At the r2SCAN level, barium aluminum sulfide (BaAl₄S₇) (space group P6₃mc, hexagonal) shows a magnetic moment per atom of 0.00 μ_B/atom.
At the LDA level, ZnCs₂SiO₄ (space group I4̄, tetragonal) shows a calculated density of 5.48 g/cm3.
Experimentally, Nd3GaO6 (Cmc21) has a volume of 14.77 Å³/atom (diffraction). At the r2SCAN level, neodymium gallium oxide (Nd₃GaO₆) (space group Cmc2₁, orthorhombic) shows a volume per atom of 14.9 Å^3/atom.
According to r²SCAN+rVV10, nickel zirconium selenide (NiZrSe₂) (space group P2₁/m, monoclinic) (spin-restricted) has a formation energy per atom of -1.11 eV per atom.
According to r²SCAN+rVV10, TlSbS₂ (space group C2/c, monoclinic) has an electron density-of-states effective mass of 0.59 m_0, a minimum directional electron effective mass of 0.30 m_0, a heaviest principal electron mass of 0.37 m_0, an interband spacing to the next-higher band at the electron band edge of 0.45 eV, a hole density-of-states effective mass of 1.03 m_0 and a minimum eigenvalue of the hole effective-mass tensor of 0.32 m_0.
At the r2SCAN level, intermetallic SrBi₃ (space group Pm3̄m, cubic) shows a formation energy per atom of -0.48 eV per atom.
At the HSE06 level, lithium magnesium tungsten nitride (Li₄MgWN₄) (space group Pmmn, orthorhombic) shows a calculated direct gap Eg^dir of 4.33 eV and a calculated SOC-corrected band gap of 4.22 eV.
As measured, NbO2F (cubic, Pm-3m) has a density of 4 g/cm³ (298 K). According to r2SCAN, NbO₂F (space group Cc, monoclinic) has a calculated density of 4.03 g/cm3 and a cohesive energy per atom of 6.31 eV per atom.
According to r²SCAN+rVV10, calcium lanthanum phosphide (CaLaP) (space group R3m, rhombohedral) has a formation energy per atom of -1.04 eV per atom.
At the r²SCAN, of the electrons alone, at long wavelengths level, rubidium sodium bromide (RbNaBr₂) (space group Fd3̄m, cubic) shows a birefringence Δn of 0.000 and a n of 1.618.
At the r2SCAN level, zirconium niobium gallium carbide (ZrNbGaC) (space group P6̄m2, hexagonal) shows a volume per atom of 15.6 Å^3/atom.
According to r2SCAN, HgZnAsO4 (space group P-1) has a volume per atom of 14.6 Å^3/atom.
At the HSE06 level, CuAc₂RbSeS₃ (space group Cmcm, orthorhombic) shows a calculated electronic band gap of 2.40 eV.
At the r²SCAN+rVV10 level, cesium yttrium selenide (Cs₂YSe₆) (space group R3̄, rhombohedral) shows a formation energy per atom of -1.07 eV per atom.
According to r2SCAN, potassium lanthanum fluoride (KLaF₄) (space group P4/mmm, tetragonal) has a formation energy per atom of -4.01 eV per atom.
At the HSE06 level, cesium thallium vanadium oxide (Cs₂TlVO₄) (space group Imm2, orthorhombic) shows a calculated electronic band gap of 4.70 eV.
According to r²SCAN+rVV10, MgRbSF (space group Cmcm, orthorhombic) has a calculated density of 2.96 g/cm3, an E_compound − E_competing phases of 86 meV atom⁻¹ and a cohesive energy per atom of 3.98 eV per atom.
According to derived from G₀W₀@r²SCAN (with r²SCAN's spin-orbit coupling added), Ba₂NaNH₂ (space group P3̄m1, trigonal) has a calculated absolute deviation of the G0W0 bandgap with spin-orbit coupling from 1.7 eV of 0.57 eV.
According to r2SCAN, vanadium cobalt nickel phosphide (V₃Co₃Ni₁₇P₆) (space group R3m, rhombohedral) has an rms Fermi velocity of 0.98 10⁵ m/s.
At the HSE06 level, rutile-type MgH₂ shows a calculated electronic band gap of 4.85 eV.
According to r²SCAN+rVV10, Th3Pd5 (space group P-62m) has a magnetic moment per atom of 0.00 μ_B/atom.
When PbCsCl3 (Pm-3m) is measured, the volume is 35.22 Å³/atom (diffraction). According to r²SCAN+rVV10, orthorhombic perovskite PbCsCl₃ has a volume per atom of 34.6 Å^3/atom.
At the r2SCAN level, thallium mercury bromide (Tl₃HgBr₅) (space group P4/mmm, tetragonal) shows an electronic dielectric constant of 5.61.
According to r2SCAN, ZnCrO4 (space group Cmcm) has a volume per atom of 11.9 Å^3/atom.